Calculated properties

According to HSE06+D3, cubic BaZrO3 [Pm-3m] (remark: without LO-TO splitting) has a top zone-centre optical mode of 526 1/cm. Measurements on BaZrO3 (Pm-3m) find a highest zone-centre phonon of 516 cm⁻¹ (cubic perovskite, single crystal, infrared reflectivity with Kramers-Kronig analysis).
According to MACE-MPA-0 (a learned potential that was trained on PBE), at its own relaxed structure and not DFT's, B2 RhGa [Pm-3m] has an E_form of -0.70 eV/atom. As measured, it has a formation enthalpy of -146 kJ/mol (give or take 0.024, by direct synthesis calorimetry).
At the PBE0 level, perovskite barium stannate shows an ε_∞ of 4.07. Experiment gives it an electronic permittivity of 3.3 (cubic perovskite, single crystal).
At the PBE+U level, trirutile cobalt tantalate shows an a of 4.804 Å and a c lattice constant of 9.206 Å. As measured, it has a = 4.738, c = 9.176 Å (295 K, neutron powder diffraction).